Calculated properties

Task: estimate the SevenNet-0 (machine-learned potential) result for Cu$_3$NaO$_2$ (space group R$\bar{3}$m, No. 166).
Answer: average volume per atom 14.7 Å3/atom

Task: estimate the GGA-PBE result for ZnMgSe$_2$ (space group P3m1, No. 156).
Answer: average volume per atom 25.2 Å3/atom

Q: What does GGA-PBEsol give for β1-Ni$_3$Si (+2% (001) biaxial strain)?
A: The average volume per atom is 10.6 Å3/atom.

Q: What does PET-MAD-S 1.6+D3(BJ) (machine-learned potential) give for AlSc$_3$N$_4$ (space group R$\bar{3}$m, No. 166) (uniaxial [0001] strain of -1.6%)?
A: The average volume per atom is 10.3 Å3/atom.

Q: What does DFT-LDA give for AlTi$_2$Mo (space group Fm$\bar{3}$m, No. 225)?
A: The average volume per atom is 15.1 Å3/atom.

Q: What does GGA-PBEsol give for BiSrBa (space group I4/mmm, No. 139) (+2% (001) biaxial strain)?
A: The average volume per atom is 40.9 Å3/atom.

Q: What does PET-OMat-S (machine-learned potential) give for Sn$_4$Cu$_3$Au$_4$Pd (space group C2/m, No. 12) (P = 1.5 GPa)?
A: The average volume per atom is 18.6 Å3/atom.

Task: estimate the MACE-MPA-0+D3(BJ) (machine-learned potential) result for Zn$_3$HgCd$_2$Se$_6$ (space group P3m1, No. 156).
Answer: average volume per atom 25.8 Å3/atom

Task: estimate the SevenNet-0 (machine-learned potential) result for AuKS (space group Cmcm, No. 63) (remark: doubtful: it relaxed to a cell whose proportions differ from the given one's by over 8%).
Answer: average volume per atom 30.1 Å3/atom
When AuKS (Cmcm) is measured, the volume is 26.89 Å³/atom (diffraction).

Q: What does DFT-LDA give for LaAlSi (space group I41md) (+2.4% biaxial strain in the (001) plane)?
A: The average volume per atom is 22.6 Å3/atom.

Task: estimate the PET-OMAD-S (machine-learned potential) result for rock-salt AlAs (space group Fm$\bar{3}$m, No. 225) (+3% (001) biaxial strain).
Answer: average volume per atom 18.9 Å3/atom
Measurements on unstrained AlAs (F-43m) find a volume of 22.67 Å³/atom (diffraction).

Task: estimate the r2SCAN meta-GGA result for PbSn$_2$Si$_5$ (space group Cmm2, No. 35).
Answer: average volume per atom 25.6 Å3/atom

Task: estimate the RPBE result for Fe (space group Fm-3m) (remark: doubtful).
Answer: average volume per atom 10.5 Å3/atom
In experiments on Fe (Im-3m), the volume is 11.84 Å³/atom (diffraction).

Q: What does PET-OMAD-S+D3(BJ) (machine-learned potential) give for WMoS4 (space group P-6m2) (+1.5% biaxial strain in the (0001) plane)?
A: The average volume per atom is 16.8 Å3/atom.

Task: estimate the GGA-PBE result for Ti$_3$HfN$_4$ (space group C2/m, No. 12) (-2.4% (100) biaxial strain).
Answer: average volume per atom 9.8 Å3/atom

Task: estimate the Stillinger-Weber (force field) result for Zn8S7Se (space group P3m1).
Answer: average volume per atom 20.2 Å3/atom

Task: estimate the GGA-PBEsol result for Cu$_2$Co$_3$ (space group P$\bar{3}$m1, No. 164).
Answer: average volume per atom 10.7 Å3/atom

Task: estimate the Stillinger-Weber (force field) result for Cd$_7$S$_3$Se$_2$Te$_2$ (space group Imm2, No. 44).
Answer: average volume per atom 28.0 Å3/atom

Q: What does PET-OMat-S (machine-learned potential) give for alpha-FeLiPO$_4$?
A: The average volume per atom is 10.8 Å3/atom.
When it is measured, the volume is 10.40 Å³/atom (293 K, diffraction).

Q: What does r2SCAN meta-GGA give for zinc-blende CdTe (space group F$\bar{4}$3m, No. 216) (-2% (001) biaxial strain)?
A: The average volume per atom is 34.5 Å3/atom.
When unstrained CdTe (F-43m) is measured, the volume is 34.01 Å³/atom (diffraction).

Q: What does GGA-PBE give for InAuMn$_2$ (space group P4/mmm, No. 123) (-1% (110) biaxial strain)?
A: The average volume per atom is 17.0 Å3/atom.

Q: What does GGA-PBEsol give for GeGaSbSe4 (space group I-4m2)?
A: The average volume per atom is 23.8 Å3/atom.

Task: estimate the GGA-PBE result for MoRu$_2$ (space group C2/c, No. 15).
Answer: average volume per atom 14.4 Å3/atom

Q: What does r2SCAN+rVV10 give for IrPtO4 (space group P-3m1) (+0.8% biaxial strain in the (0001) plane)?
A: The average volume per atom is 11.5 Å3/atom.